DFT results

Calculations on a (01-11) slab of MoNbTi [P3m1, no. 156] with DFT-PBEsol yield a surface energy per unit area of 2.41 J/m2.
Calculations on the (112) surface of LiAlS2 [P-4m2] with r²SCAN+rVV10 yield a surface energy per unit area of 0.77 J/m2.
Calculations on SnAl7Cu24 [Pm-3m, no. 221] with DFT (r2SCAN) yield a calculated density of 7.72 g/cm^3, a formation energy with respect to competing phases of 27 meV/atom, an atomization energy per atom of 3.96 eV/atom and a DOS(EF) of 0.28 per eV per atom.
With G₀W₀@r²SCAN, with the vacuum from r²SCAN, we obtain for the (0001) surface of Rb3BO3 [R-3c] an ionisation potential of the most stable crystal face from one-shot GW of 3.15 eV and an E_vac − E_CBM (G_0W_0) of -1.30 eV.
With r²SCAN+U, we obtain for V2Ni6O9 [R-3, no. 148] an E_form of -1.56 eV/atom.
With DFT (r2SCAN), we obtain for Ba2AgBiO6 [Fm-3m] an E_form of -1.65 eV/atom.
With r²SCAN+rVV10, we obtain for a (010) slab of CoRb2Se2 [Ibam, no. 72] a surface energy per unit area of 0.25 J/m2.
With DFT (r2SCAN), we obtain for a (011) slab of OsSeS [Pmn2_1, no. 31] (remark: may be polar) a surface energy per unit area of 1.33 J/m2.
Calculations on Rb2KGaO(O2)2 [P-1] with DFT (r2SCAN) yield a calculated density of 3.79 g/cm^3, a formation energy with respect to competing phases of 126 meV/atom and an atomization energy per atom of 3.50 eV/atom.
Calculations on a (211) slab of TaZn3N4 [Pmn2_1, no. 31] with DFT (r2SCAN) yield a surface energy per unit area of 0.89 J/m2.
With DFT (r2SCAN), we obtain for a neutral cadmium vacancy defect in Cd5Hg5Te2S8 [P2_1, no. 4] (Cd-rich) a formation energy of 3.34 eV.
Calculations on Co9Se6S2 [Fm-3m, no. 225] with DFT (r2SCAN) yield a largest atomic magnetic moment of 1.16 μ_B, a μ_0M_s of 0.00 T, an abs(P(EF)) of 0.00 % and a FM stabilisation energy against the most favourable competing order of -25 meV per magnetic atom.
Calculations on Zn4CdTe4S [Imm2, no. 44] with r²SCAN+rVV10 yield an E_form of -0.59 eV/atom.
Calculations on MnSi2 [Cmce] with DFT (r2SCAN) yield a largest atomic magnetic moment of 1.60 μ_B, a μ_0M_s of 0.01 T, an abs(P(EF)) of 4 % and a FM stabilisation energy against the most favourable competing order of -64 meV per magnetic atom.
Calculations on a (013) slab of Sr23SiO24 [Cm, no. 8] with DFT (r2SCAN) (remark: may be polar) yield a surface energy per unit area of 0.59 J/m2.
With DFT (r2SCAN), we obtain for strontium oxide (SrO) [R-3m, no. 166] a bulk modulus K of 91 GPa. In the lab, SrO (NaCl type, Fm-3m) shows a bulk modulus of 91 GPa (mean cation polyhedral modulus, equals crystal's by symmetry).
With the study of a defect (r²SCAN, against HSE06's band edges), we obtain for an interstitial hydrogen atom in TmNdO2Te [I4mm, no. 107] a defect formation enthalpy at mid-gap EF under the growth conditions most favourable to the defect of 1.40 eV and a formation energy of H_i⁺ at the VBM of 1.04 eV.
With the study of doping limits (r²SCAN, against HSE06's band edges), we obtain for Ta2AcCsO7 [P4/mmm, no. 123] a lowest Fermi level attainable by p-type doping, referenced to the VBM of 1.45 eV.
With DFT (r2SCAN), we obtain for Ir2Sr3O9 [R-3, no. 148] a bulk modulus K of 80 GPa.
With DFT (r2SCAN), we obtain for omega-phase titanium a bulk modulus K of 106 GPa. When it is measured, the bulk modulus is 107 GPa (equation of state from high pressure-temperature diffraction).
Calculations on ZnPd12Sb3 [P4/mmm, no. 123] with DFT (r2SCAN) yield a bulk modulus K of 161 GPa.
With DFT (r2SCAN), we obtain for NbV3O10 [Pmn21] a bulk modulus K of 41 GPa.
With DFT (r2SCAN), we obtain for Zn2BaB3As2N3 [P321, no. 150] a net spin moment of 0.00 μB per atom.
Calculations on the (110) surface of beta-PbO2 [P42/mnm] with r²SCAN+rVV10 yield an ionisation energy of 7.81 eV.
With r²SCAN+rVV10, we obtain for ZnCu2GeTe2S2 [P1, no. 1] an ε_static (point-charge screening) of 13.9.
With r²SCAN+rVV10, we obtain for NbK3TeS3 [Pm, no. 6] an E_form of -1.31 eV/atom.
Calculations on Ti2FeHg [P4/nmm] with DFT (r2SCAN) yield a mean specific surface energy of the Wulff polyhedron of 1.06 J/m2, a proportion of the equilibrium particle surface occupied by the dominant facet type of 49 % and an elongation of the equilibrium crystal shape of 1.
With hybrid DFT (HSE06), we obtain for BaInAsTe [P21/c] a computed bandgap of 0.96 eV.
With DFT (r2SCAN), we obtain for an interstitial boron atom in Ag2Pt3 [Cmcm, no. 63] a binding energy (BE) of one additional B atom of 1.47 eV, a ΔV on adding one B atom of 6.4 Å^3 and a change in total magnetic moment of the cell on adding one B atom of 0.00 μ_B.
Calculations on VAl2FeO6 [R3, no. 146] with hybrid DFT (HSE06) yield an E_form of -2.68 eV/atom.
With DFT (r2SCAN), we obtain for Re3CrN2 [Amm2, no. 38] a largest atomic magnetic moment of 2.71 μ_B, a μ_0M_s of 0.00 T, an abs(P(EF)) of 0.00 % and a FM stabilisation energy against the most favourable competing order of -528 meV per magnetic atom.
Calculations on Al2Mg2SrN4 [P4/m, no. 83] with DFT (r2SCAN) yield a bulk modulus K of 137 GPa.